Q: What does PBEsol, harmonic give for orthorhombic AcLuO3 in Imma, No. 74?
A: The PBEsol frequency of the lowest zone-center optical mode (imaginary given as negative) is -40 cm^-1, the highest zone-centre vibrational frequency in PBEsol neglecting LO–TO splitting is 655 cm^-1, the min ωph(q) over cell-doubling q (PBEsol, < 0 if imaginary) is -74 cm^-1, the PBEsol minimum phonon frequency ω_min (negative if imaginary, otherwise set to 0) is -74 cm^-1 and the PBEsol highest phonon frequency ω_max is 656 cm^-1.

Task: estimate the DFT-r2SCAN result for monoclinic GaZn2Si2As5 in C2, No. 5.
Answer: V/N 21.7 Å³ per atom

Q: What does DFT-PBE give for orthorhombic NbKF6 in Cmcm, No. 63?
A: The V/N is 27.5 Å³ per atom.
When NbKF6 (P-4c2) is measured, the volume is 16.85 Å³/atom (diffraction).

Q: What does r²SCAN+rVV10 give for Na3Ni4Co3O14 in R-3 (no spin)?
A: The heat of formation is -1.28 eV atom⁻¹.

Task: estimate the DFT-PBE result for Mn2O3(TeO3) in P31m.
Answer: V/N 11.5 Å³ per atom

Task: estimate the r²SCAN+U result for orthorhombic Fe2CaO4 in Cmcm, No. 63.
Answer: saturation magnetic polarisation Js 0.00 T and FM stabilisation energy against the most favourable competing order -110 meV per magnetic atom

Task: estimate the r²SCAN+rVV10 result for monoclinic Bi2AuRb5 in C2/m, No. 12.
Answer: heat of formation -0.49 eV atom⁻¹

Task: estimate the DFT-r2SCAN result for rhombohedral BAsO3 in R3, No. 146.
Answer: ρ 1.39 g/cm3 and formation energy with respect to competing phases 42 meV/atom

Task: estimate the DFT-PBE result for tetragonal AlBa2LiGe2 in P-4m2, No. 115.
Answer: V/N 27.1 Å³ per atom

Q: What does DFT-HSE06 give for cubic InTlRb2F6 in Fm-3m, No. 225?
A: The theoretical minimum direct energy gap is 5.58 eV, the ρ is 4.77 g/cm3 and the formation energy with respect to competing phases is 32 meV/atom.

Q: What does DFT-r2SCAN give for MgMn3Te4 in P63/mmc?
A: The net magnetic moment μ is 0.00 μB per atom.

Q: What does DFT-r2SCAN give for rhombohedral WSrBa2O6 in R-3, No. 148?
A: The net magnetic moment μ is 0.00 μB per atom.

Q: What does DFT-r2SCAN give for tetragonal Cu2NpSi2 in I4/mmm, No. 139 (no spin)?
A: The theoretical band gap is 0.00 eV.

Task: estimate the DFT-r2SCAN result for Mo3Re2C4 in R3m.
Answer: ρ 12.14 g/cm3, cohesive energy 7.01 eV atom⁻¹ and density of states at the Fermi energy 0.365 per eV per atom

Task: estimate the DFT-r2SCAN result for orthorhombic CrFeCs2S4 in Imm2, No. 44.
Answer: maximum atomic magnetic moment μ_max 3.59 Bohr magnetons and saturation magnetic polarisation Js 0.37 T

Q: What does r²SCAN+rVV10 give for AgTaCl7 in P-1?
A: The V/N is 25.4 Å³ per atom.

Q: What does r²SCAN+U+rVV10 give for cubic MoCs2Cl6 in Fm-3m, No. 225?
A: The theoretical band gap is 1.20 eV.

Q: What does DFT-HSE06 give for ReO3-type ScF3?
A: The theoretical band gap is 8.80 eV.

Q: What does DFT-HSE06 give for orthorhombic In4SbAs3 in Pmn2_1, No. 31?
A: The theoretical minimum direct energy gap is 0.38 eV.

Q: What does DFT-PBE give for cubic PdRhSc2 in Fm-3m, No. 225?
A: The net magnetic moment μ is 0.00 μB per atom.

Task: estimate the DFT-r2SCAN result for CuNiO(PO4) in C2/m.
Answer: theoretical minimum direct energy gap 0.42 eV

Q: What does DFT-r2SCAN give for wurtzite-kesterite ZnCu2GeSe4?
A: The net magnetic moment μ is 0.00 μB per atom.

Q: What does DFT-r2SCAN give for NaBaFe2O6 in P1 (remark: the magnetic order is undecided)?
A: The maximum atomic magnetic moment μ_max is 3.20 Bohr magnetons, the saturation magnetic polarisation Js is 0.07 T, the Fermi-level spin polarization magnitude is 5 % and the FM stabilisation energy against the most favourable competing order is -2.1 meV per magnetic atom.

Task: estimate the DFT-r2SCAN result for tetragonal BeF2 in P4_122, No. 91.
Answer: ρ 2.04 g/cm3 and cohesive energy 5.34 eV atom⁻¹
Measurements on BeF2 (amorphous) find a density of 1.98 g/cm³. Measurements on BeF2 (phase not stated) find a cohesive energy of 359.4 kcal/mol (experimental atomization energy per formula unit).

Q: What does optB86b-vdW give for monoclinic Ta3HfTe6 in Cm, No. 8?
A: The V/N is 26.7 Å³ per atom.

Task: estimate the r²SCAN+U result for monoclinic PbV3O10P in P2_1/c, No. 14 (remark: the magnetic order is undecided).
Answer: net magnetic moment μ 0.13 μB per atom

Q: What does DFT-r2SCAN give for monoclinic MnN2H4 in C2/m, No. 12?
A: The ρ is 2.14 g/cm3, the formation energy with respect to competing phases is 34 meV/atom and the cohesive energy is 3.53 eV atom⁻¹.

Task: estimate the r²SCAN+rVV10 result for cubic Be3P2 in Ia-3, No. 206.
Answer: net magnetic moment μ 0.00 μB per atom

Task: estimate the r²SCAN+rVV10 result for orthorhombic PdNa2Se2 in Cmc2_1, No. 36.
Answer: ρ 4.68 g/cm3, formation energy with respect to competing phases -30 meV/atom and cohesive energy 3.36 eV atom⁻¹

Task: estimate the DFT-r2SCAN result for orthorhombic Ga5ZnFe2 in Pnnm, No. 58.
Answer: V/N 15.7 Å³ per atom

Task: estimate the GW (G0W0 from r²SCAN) result for monoclinic Ca3As4 in P2_1/c, No. 14 (start: r²SCAN).
Answer: theoretical band gap 0.92 eV

Q: What does DFT-HSE06 give for triclinic Li6BBiN2 in P1, No. 1?
A: The theoretical minimum direct energy gap is 2.00 eV.